We ran r2SCAN on Ir2PtNiSi4 in Pm (-2% (100) biaxial strain) and found that its a is 5.465 Å, its b-axis lattice constant is 3.405 Å, its lattice parameter c is 5.861 Å, its volumetric mass density is 11.43 g cm⁻³, its average nearest-neighbor distance is 2.358 Å and its d_min(Ir–first shell) is 2.340 Å.
We ran PBE on PrMnCo in Ima2 (+2.4% (001) biaxial strain) and found that its a is 5.468 Å, its b-axis lattice constant is 7.523 Å, its lattice parameter c is 4.668 Å, its volumetric mass density is 8.814 g cm⁻³, its average nearest-neighbor distance is 2.594 Å and its d_min(Mn–first shell) is 2.333 Å.
We ran PBE on 2H-Ge and found that its a is 4.064 Å, its lattice parameter c is 6.697 Å, its volumetric mass density is 5.037 g cm⁻³ and its average nearest-neighbor distance is 2.492 Å. Measurements on Ge (P63/mmc) find a = 3.986, c = 6.577 Å (nanostructure, synchrotron X-ray diffraction). Measurements on Ge (diamond, Fd-3m) find a density of 5.32 g/cm³ (298 K).
We ran PBE on L12 TaIr3 in Pm-3m and found that its a is 3.922 Å, its volumetric mass density is 20.86 g cm⁻³ and its average nearest-neighbor distance is 2.773 Å. When it is measured, a = 3.886 Å (diffraction) and the density is 20.6 g/cm³ (approximate).
When KLaHf2O6 in Pmm2 is calculated with PBEsol, the a is 4.064 Å, the b-axis lattice constant is 8.219 Å, the lattice parameter c is 4.083 Å, the volumetric mass density is 7.681 g cm⁻³ and the average nearest-neighbor distance is 2.173 Å.
When Mo2RuCuAl8 in Pmm2 (+2% (001) biaxial strain) is calculated with r2SCAN, the a is 2.837 Å, the b-axis lattice constant is 4.463 Å, the lattice parameter c is 17.32 Å, the volumetric mass density is 4.335 g cm⁻³, the average nearest-neighbor distance is 2.589 Å and the d_min(Ru–first shell) is 2.489 Å.
When Ag6GaBi in Pmm2 is calculated with PBE, the a is 3.164 Å, the b-axis lattice constant is 9.642 Å, the lattice parameter c is 5.199 Å, the volumetric mass density is 9.694 g cm⁻³, the average nearest-neighbor distance is 2.925 Å and the d_min(Ga–first shell) is 3.029 Å.
We ran r2SCAN on Si2GeO6 in C2 (+0.8% (001) biaxial strain) and found that its a is 8.719 Å, its b-axis lattice constant is 4.942 Å, its lattice parameter c is 5.480 Å, its volumetric mass density is 3.162 g cm⁻³, its average nearest-neighbor distance is 1.631 Å and its d_min(Ge–first shell) is 1.736 Å.